Calculated properties

Crystal  Symmetry  System  Method  Remark  Result  experiment
rhombohedral ZrTi6Sn4  No. 166  V_Sn⁰ (10-fold site), 33-atom cell, chemical potentials of the pure elements  r2SCAN+D3(BJ)-ATM  -  formation energy E_f 3.70 eV  -
(0 0 1)-oriented monoclinic Pd3AuCu surface  No. 15  4.5 Å thick  DFT (PBEsol)  -  E_surf 1.52 J m⁻²  -
rhombohedral Sr3ScRhO6  No. 167  La_Sr, 1 out of 12  DFT (r2SCAN)  -  theoretical widest band gap in the vicinity of the Fermi level 1.964 eV; theoretical energy gap between occupied and unoccupied states 0.000 eV  -
(1 0 0)-oriented tetragonal YTiNbIr2 surface  No. 119  8.6 Å thick  DFT (PBEsol)  -  E_surf 2.08 J m⁻²  -
tetragonal Mg2Ir5B2As  No. 127  As_Mg⁰, 40-atom simulation cell  hybrid DFT (HSE06)  -  density of electronic states g(E) within roughly 0.4 eV on either side of the Fermi level 0.209 states/eV per atom  -
(1 1 0)-oriented tetragonal Co5CuGa4 surface  No. 123  6.0 Å thick  DFT (PBEsol)  -  net magnetization 0.30 Bohr magnetons per atom  -
Cs3RbBr4  Im-3m  Se substituting for Br, 1 in 16  DFT (r2SCAN)  -  a 8.575 angstrom; avg. dopant–NN distance (8 neighbors) 3.725 angstrom; change in cell volume per atom 0.265 %  -
La2Y2Sc2O9  Cm  neutral O vacancy (site 6 of 9), 30-atom cell  DD-r2SCANH  -  theoretical widest band gap in the vicinity of the Fermi level 3.429 eV; theoretical energy gap between occupied and unoccupied states 2.546 eV  -
monoclinic Cd2Ge2As3P  No. 5  -  DFT (r2SCAN)  -  enthalpy of formation -0.15 eV/atom  -
wurtz-stannite AgCd2GaS4  -  Te_S (site 3 of 3), 1 out of 16  hybrid DFT (HSE06)  -  theoretical widest band gap in the vicinity of the Fermi level 2.061 eV; theoretical energy gap between occupied and unoccupied states 2.061 eV  undoped AgCd2GaS4 (Pmn21): band gap 2.28 eV (single crystal, 297 K, optical absorption edge)
trigonal Ti3VC2P2  No. 156  P_C⁰ (next to 3 Ti and 3 V), 32-atom simulation cell  PBEsol+DMFT  -  max. long-lived d moment (PM state) 0.159 Bohr magnetons; largest equal-time local magnetic moment of any d shell 1.798 Bohr magnetons  -
HfRhSi  -  (100)-cut slab, about 13 Å thick, with niobium in place of the outermost hafnium  DFT (PBEsol)  -  workfunction 3.60 eV  -
(0 0 1)-oriented tetragonal Mg2ZnO3 surface  No. 129  12.7 Å thick  hybrid DFT (HSE06)  -  ionization energy 5.74 eV  -
trigonal ordered GaSe0.625S0.375  No. 156  V_Se⁰ (site 4 of 5), 48-atom cell, chemical potentials of the pure elements  PET-MAD-S 1.6+D3(BJ) (machine-learned potential)  -  formation energy E_f 3.12 eV  -
monoclinic WMoSiGe3  No. 8  -  HSEsol  -  density of electronic states g(E) within roughly 0.2 eV on either side of the Fermi level 0.078 states/eV per atom  -
(0 1 0)-oriented monoclinic Rb2SrSn2Se4 surface  No. 12  8.4 Å thick  DFT (PBEsol)  -  E_surf 0.33 J m⁻²  -
cubic U4Re7Si6  No. 229  V_Si⁰, 34-atom simulation cell  r2SCAN+D3(BJ)  -  density of electronic states g(E) within roughly 0.4 eV on either side of the Fermi level 0.888 states/eV per atom  -
rhombohedral AcGaF6  No. 166  -  r2SCAN+D4  doubtful  mh* (harmonic average over directions) 2.616 m0  -
(1 0 0)-oriented tetragonal Cu2InFeSe4 surface  No. 121  5.6 Å thick  DFT (PBEsol)  -  E_surf 0.71 J m⁻²  -
tetragonal CsRu2P2  No. 139  -  optB88-vdW  -  density of electronic states g(E) within roughly 0.4 eV on either side of the Fermi level 0.492 states/eV per atom  -
trigonal Ti4CuAl5  No. 156  V_Al⁰ (site 4 of 5), 40-atom cell, chemical potentials of the pure elements  DFT (PBEsol)  -  formation energy E_f 2.24 eV  -
orthorhombic BaLa2Te4  No. 63  Bi_Te (next to 2 Ba and 2 La), 1 out of 16  r2SCAN+D3(BJ)-ATM  doubtful: it includes the strain energy of another functional's geometry  substitution energy 2.58 eV  -
YNi2Cu4  -  (101) film, about 8 Å thick (on the ordered crystal's own axes)  HSE03  -  density of electronic states g(E) within roughly 0.2 eV on either side of the Fermi level 0.446 states/eV per atom  -
trigonal RuCu3Al6  No. 156  Cd_Al (site 1 of 6), 1 out of 18  OFR2  doubtful: it includes the strain energy of another functional's geometry  substitution energy 0.84 eV  -